First-principles data

LiMgN (space group Pnma)
functional: optB86b-vdW
calculated E_gap: 2.40 eV
experiment: LiMgN (alloy, Fm-3m): band gap 3.3 eV

Al8B4C3 (space group R-3c)
functional: hybrid DFT (HSE06)
calculated E_gap: 0.92 eV